Calculated properties

Crystal & Space group & Case & Theory & Remark & Result & observed \\
\hline
NiCu₂Ag & P2/m, monoclinic & - & PET-OMat-S (machine-learned potential) & - & bulk modulus B_0 137 GPa & - \\
TaS₂ & R3̄m, rhombohedral & shear strain of +4.5% between the [112̄0] and [11̄00] directions & LDA & - & near-Fermi-level density of states (DOS, window half-width ≈ 0.2 eV) 0.521 states/eV per atom; mean Fermi speed 5.186 10⁵ m/s & - \\
RbK4F5 & C2/m & - & r²SCAN & - & formation energy -2.91 eV/atom & - \\
GeSiC & P-3m1 & - & r²SCAN & - & atomic volume 14.8 Å^3/atom & - \\
L21 YPd₂Sn & - & - & PET-MAD-S 1.6 (machine-learned potential) & - & lowest optical phonon frequency at Γ (imaginary shown as negative) 52.62 cm^-1 & - \\
Ga₂Te₅ & I4/m, tetragonal & uniaxial strain ε = -1.2% along [001] & r²SCAN & without LO-TO splitting & maximum zone-center phonon frequency (no LO-TO splitting) 235 cm^-1 & - \\
TiCoSb & P4/nmm, tetragonal & - & SevenNet-l3i5 (machine-learned potential) & - & C11 139.4 GPa; C12 80.71 GPa; C13 74.53 GPa; C33 219.7 GPa; C44 -4.20 GPa & - \\
CdZn₄S₄Te & R3m, rhombohedral & - & Stillinger-Weber (force field) & - & atomic volume 22.6 Å^3/atom & - \\
Rb₂CuBr₃Cl & Amm2, orthorhombic & - & LDA & not the ground state; doubtful: it includes the strain energy of another functional's geometry & formation energy -1.38 eV/atom & - \\
matlockite-type BaFCl & - & shear strain of +2.4% between the [001] and [110] directions & PET-MAD-S 1.6 (machine-learned potential) & - & lowest optical phonon frequency at Γ (imaginary shown as negative) 80.36 cm^-1 & - \\
Sb₂Se₃ & R3̄c, rhombohedral & - & HSE06 & without LO-TO splitting & maximum zone-center phonon frequency (no LO-TO splitting) 230 cm^-1 & Sb2Se3 (Pnma): highest zone-centre phonon = 213 cm⁻¹ (at 300 K, by Raman spectroscopy, on a single crystal) \\
Ga2Al4N3As3 & Pmm2 & - & PET-OMAD-S (machine-learned potential) & - & atomic volume 15.7 Å^3/atom & - \\